formula  space group  system  functional  remark  atomic volume [Å³/atom]  lab value
Co$_2$Ag$_2$Cu$_3$  R3m  -  PBEsol  -  12.8  -
Be$_3$N$_2$  P6$_3$/mmc  -  rMS-RPBEl  -  7.0  Be3N2 (Ia-3): volume 6.75 Å³/atom (diffraction)
NaLuSe$_2$  R$\bar{3}$m  -  r2SCAN  -  24.5  -
MgAgAs-type TiPtGe  -  +2.4% biaxial strain in the (110) plane  MS2  -  17.8  -
NiCu4Al2  R-3m  -  EAM (force field)  doubtful: it relaxed to a cell whose proportions differ from the given one's by over 8%  13.1  -
Rh$_4$InAl$_3$  P4/mmm  -3% biaxial strain in the (001) plane  r2SCAN  -  13.9  -
Rh$_4$NiAl$_5$  P4/mmm  -  r2SCAN+rVV10  -  12.8  -
Ga$_5$AlN$_4$As$_2$  Cm  -  PBEsol  -  14.3  -
Ba$_2$MnMoO$_6$  Fm$\bar{3}$m  -  MACE-MPA-0 (machine-learned potential)  -  14.5  volume 13.62 Å³/atom (diffraction)
CsPrS$_2$  R$\bar{3}$m  at 1 GPa  MACE-MPA-0 (machine-learned potential)  -  31.4  -
ScI3  P63/m  started as P63/m  LDA  -  37.0  -
Rb2SnCl4I2  I4/mmm  -  PBEsol+D3(BJ)  -  30.9  -